Simulation summary

Compound; Symmetry; System; measured; Method; Remark; Result
wurtzite CdSe; #186; -; band gap 1.74 eV (300 K); GW (G0W0@PBE); -; theoretical minimum direct energy gap 1.165 eV
SnGe2O6; #5; -; -; PBE; -; conduction-band effective mass 0.40 m_0
ordered ZnS0.5Se0.5; #115; -; -; Stillinger-Weber (force field); -; volume per atom 21.5 A^3/atom
beta-CoGa; -; -1.2% uniaxial strain parallel to [110]; -; PET-OMAD-S (machine-learned potential); -; "strain-induced change in total energy 0.586 meV per atom; stress along the uniaxial loading direction (positive for tension) -1.193 GPa"
TiSi2O6; C2; +2% biaxial strain in the (100) plane, other dimensions held; -; rigid-ion Morse (force field); -; "strain-induced change in total energy 1.970 meV per atom; ⟨σ∥⟩ (tension positive) 1.028 GPa"
Ba2PbTi3O9 (barium lead titanium oxide); #164; -; -; r²SCAN+rVV10; -; heat of formation -3.19 eV per atom
Sb2SeTe2; -; isolated sheet, uniaxially strained by +1% along a shortest lattice vector, transverse dimensions unchanged; -; PBEsol; doubtful; ionization potential (IP) 5.49 eV
zincblende InP; #216; -; bulk modulus 71 GPa (from measured elastic constants); PW91; -; compression modulus 60 GPa
ordered HfSe1.5S0.5; -; isolated sheet, uniaxially strained by -1.6% along a shortest lattice vector; -; PBE; -; ionization potential (IP) 5.54 eV
cubic BaZrO3; -; ε_biax = +1.5% in the (001) plane; unstrained BaZrO3 (Pm-3m): density 6.26 g/cm³ (pycnometry); PBE; -; "ρ 5.910 g/cc; mean nearest-neighbour (NN) spacing 2.302 Å; shortest center-to-vertex distance in the Zr coordination polyhedron 2.101 Å; longest Zr–X distance (X = first-shell neighbor) 2.150 Å; lattice strain Δd/d0 of the (001) planes -0.780 %"
Pb2LaNbO6 (lead lanthanum niobium oxide); #225; -; -; HSE06@PBE; -; theoretical minimum direct energy gap 2.850 eV
Li3PS4; #121; -1% uniaxial strain parallel to [110]; -; PBEsol; -; average strain perpendicular to the loading direction 0.384 %
cubic GeTe; Fm-3m; -; "GeTe (R3m): Poisson's ratio 0.27 (resonant ultrasound spectroscopy at room temperature), transverse speed of sound 1.8 km/s (polycrystal, resonant ultrasound spectroscopy); GeTe (rhombohedral, R3m): longitudinal speed of sound 3.384 km/s (ceramic, 300 K, ultrasonic flaw detector), Debye temperature 215.3 K (ceramic, 300 K, from elastic constants, derived from ultrasonic sound velocities)"; r2SCAN; -; "Poisson's ratio (Hill) 0.163; isotropic aggregate VP 4.257 km/s; polycrystalline transverse sound velocity 2.702 km/s; θD^el 296.0 K"
Sc3InO6 (scandium indium oxide); #146; -2.4% uniaxial strain parallel to [0001]; -; PBE; -; "lattice constant a 5.451 Å; lattice constant c 14.16 Å; ρ 4.727 g/cc; mean nearest-neighbour (NN) spacing 2.084 Å; shortest center-to-vertex distance in the O coordination polyhedron 2.076 Å; longest O–X distance (X = first-shell neighbor) 2.297 Å"
CaZnO2 (calcium zinc oxide); #187; -; -; r2SCAN; without LO-TO splitting; highest-frequency Γ mode without LO–TO splitting 535 cm^-1
ZrCuSi2 (zirconium copper silicide); #129; ε_biax = -2% in the (001) plane; -; LDA; -; "D(E) averaged from about 0.2 eV below to about 0.2 eV above EF 0.361 states/eV per atom; strain-induced change in total energy 10.11 meV per atom; ⟨σ∥⟩ (tension positive) -5.756 GPa"
TiSiO4; #109; -; -; MACE-MPA-0+D3(BJ) (machine-learned potential); -; frequency of the lowest Γ-point optical mode (negative values denote imaginary frequencies) 153.8 cm^-1
GeHf5N8; Pm; -; -; PBE; doubtful: it includes the strain energy of another functional's geometry; heat of formation -1.23 eV per atom
FeNi intermetallic; #123; in the FePt lattice; -; PBEsol; -; theoretical VBM–CBM gap 0.00 eV
TaB2 (tantalum boride); #191; in the VB2 lattice; unstrained TaB2 (P6/mmm): band gap 0 eV (metallic, no gap); optB88-vdW; -; theoretical VBM–CBM gap 0.00 eV
CoNi2As3 (cobalt nickel arsenide); #36; -; -; PBE; -; volume per atom 14.2 A^3/atom
delafossite CuAlO2; #166; ε_biax = -2.4% in the (0001) plane; unstrained CuAlO2 (R-3m): volume 10.04 Å³/atom (diffraction); PET-OMAD-S (machine-learned potential); -; volume per atom 9.5 A^3/atom
Pb6MgSe7 (lead magnesium selenide); #166; -; -; PBEsol; -; "ρ 7.924 g/cc; mean nearest-neighbour (NN) spacing 2.991 Å; lattice constant a 4.248 Å; lattice constant c 73.22 Å; average nearest-neighbor distance at the 6-coordinate Mg site 2.827 Å"
cubic SrZrO3; -; -; -; GW (G0W0@PBE); -; theoretical minimum direct energy gap 5.222 eV